DFT results

crystal, symmetry, case, functional, remark, theoretical bandgap [eV], lab value
CsLaGe2O6, P4/mmm, -, HSEsol, -, 0.95, -
Rh4Zn3Sb, I4/mmm, -, HSE06, -, 0.00, -
Cd5S2Se3, I4/mmm, -2.4% uniaxial strain along [001], HSE06, -, 0.53, -
Cr3WB4, Pc, -, MGGAC, -, 0.00, -
Hf2CoCu3Al2, P3m1, uniaxial [11-20] strain of -0.8%, HSE06, -, 0.00, -
LaCdGa2Al4, P4/mmm, -, PBEsol, -, 0.00, -
Ag8Ga, I4/mmm, -, r²SCAN+SOC, -, 0.00, -
CMn2, C2/m, parallel magnetic moments, HSE06, -, 0.00, -
ordered BiSe1.75S0.25, Cm, uniaxial [010] strain of -0.8%, HSE06+D3(BJ), -, 1.28, -
Mg2ZnSe2Te, I-4m2, shear strain of +1.12% between the [100] and [001] directions, evGW@r²SCAN, -, 3.46, -
Rb2HCl, P4/mmm, -, HSE06, -, 4.28, -
Pt2NiAl3, P-4m2, at 4 GPa, HSE06, -, 0.00, -
Fe3Ir4Si, I4/mmm, -, PBEsol, not the ground state, 0.00, -
Al3BNP3, Cm, +2% biaxial strain in the (010) plane, revM06, -, 2.11, -
RuCo2GeSi2, Amm2, "uniaxial ε_[001] = +2%, ε⊥ = 0", r2SCAN, -, 0.00, -
Lu2SnO, P4/nmm, -, OFR2, -, 0.00, -
VTi2Si3C6, P3m1, uniaxial [11-20] strain of +2%, r²SCAN+rVV10, -, 0.00, -
SbN9, R-3, at 2 GPa, GW (G0W0 from HSE06), -, 4.84, -
Sr2FeTaO6, P4/mmm, -, PBEsol+DMFT, -, 0.00, "Sr2FeTaO6 (alloy, Pnma): band gap = 2.08 eV (nanostructure, diffuse reflectance)"
PtTaS2Te2, P3m1, -, vdW-DF2, -, 0.00, -
ZrHf2Zn3, P4/mmm, -, PBEsol, -, 0.00, -
marcasite FeS2, Pnnm, -, r2SCAN, -, 1.30, -
CsTaCl6, C2/m, -, r2SCAN, -, 3.12, -
Ga4AlInN6, R3, -1% biaxial strain in the (11-20) plane, HSE06, -, 3.09, -
CoPtAl2, R3, -, BEEF-vdW, -, 0.00, -
C3ClBrTe3, P2_1/c, at 4 GPa, HSE06+D3, -, 1.05, -
Cs2SnCl2At2, I4/mmm, -, HSE06, -, 2.13, -
Cu2Cr3NbS8, R-3m, -, WC, -, 0.00, -
Hf2VS4Te2, P3m1, -, HSEsol, -, 0.00, -
SrPbTeO6, P312, in the unit cell of SrSnTeO6, GW (G0W0 from LDA), -, 4.09, -
Mg2Zn3S2O3, P1, -, HSE06, -, 2.96, -
hexagonal InGaO3, P6_3/mmc, -, HSEsol, -, 3.14, "InGaO3 (β-Ga2O3 type, C2/m): band gap = 3.3 eV (approximate)"